CoNiGeSi (P2_1/m), (010) biaxial strain, ε = +2% / MACE-MPA-0 (machine-learned potential) / average volume per atom 12.8 Å³/atom
2H-GaSb / PET-OMat-S (machine-learned potential) / average volume per atom 30.0 Å³/atom
Ba4Ta2O9 (P6_3/m), (0001) biaxial strain, ε = +2.4% / PET-OMAD-S (machine-learned potential) / average volume per atom 18.0 Å³/atom [measured: unstrained Ba4Ta2O9 (P63/m): volume = 17.83 Å³/atom (diffraction)]
K2InBiI6 (Fm-3m) / PET-OMAD-S (machine-learned potential) / average volume per atom 46.4 Å³/atom
Y2CdSe4 (P3m1), at p = 1.5 GPa / PBEsol / average volume per atom 31.7 Å³/atom
PdCo4Si10 (I4/mmm) / PBE / average volume per atom 13.4 Å³/atom
InGa3P4 (P3m1) / MACE-MPA-0 (machine-learned potential) / average volume per atom 22.4 Å³/atom
ZrSi3C2Ge2 (Cmm2), at 5 GPa / PBE / average volume per atom 15.7 Å³/atom
WMo3S7Se (P3m1), -4.5% uniaxial strain parallel to [1-100] / PBE+D3(BJ) / average volume per atom 17.1 Å³/atom
Hf6AlSiC4 (P-6m2) / PET-OMat-S (machine-learned potential) / average volume per atom 15.0 Å³/atom
SnGe3Se4 (C2/m) / PBEsol / average volume per atom 22.6 Å³/atom
W4Mo (C2/m), (100) biaxial strain, ε = +0.8% / PET-OMat-S (machine-learned potential) / average volume per atom 16.3 Å³/atom
HfZrSe4 (P2_1/m), -2% uniaxial strain parallel to [100] / PBE / average volume per atom 23.4 Å³/atom
2H-WS2 (P63/mmc) / rev-vdW-DF2 / average volume per atom 18.0 Å³/atom [measured: volume = 17.68 Å³/atom (diffraction)]
Mg5ZnO6 (C2/m) / PBEsol / average volume per atom 9.4 Å³/atom
GeBiSbTe4 (I-4m2) / LDA / average volume per atom 31.2 Å³/atom
SnSi2 (C2/m) / PET-OMat-S (machine-learned potential) / average volume per atom 24.9 Å³/atom
NaN3 (C2/m), at 3 GPa / PET-OMat-S (machine-learned potential) / average volume per atom 13.3 Å³/atom
In2GaN3 (Cc) / GFN1-xTB (tight binding) / average volume per atom 15.6 Å³/atom
ZrWMo (Imma) / PBEsol / average volume per atom 18.0 Å³/atom
ErCo9Cd2 (R-3m) / PBE / average volume per atom 13.7 Å³/atom
Ta3NbC4 (Cmmm), +1% biaxial strain in the (001) plane / PBEsol / average volume per atom 11.1 Å³/atom
GaN / PBE / average volume per atom 11.9 Å³/atom [measured: volume = 11.52 Å³/atom (diffraction)]
Ge2FeTaO6 (P4/mmm) / PBEsol / average volume per atom 11.6 Å³/atom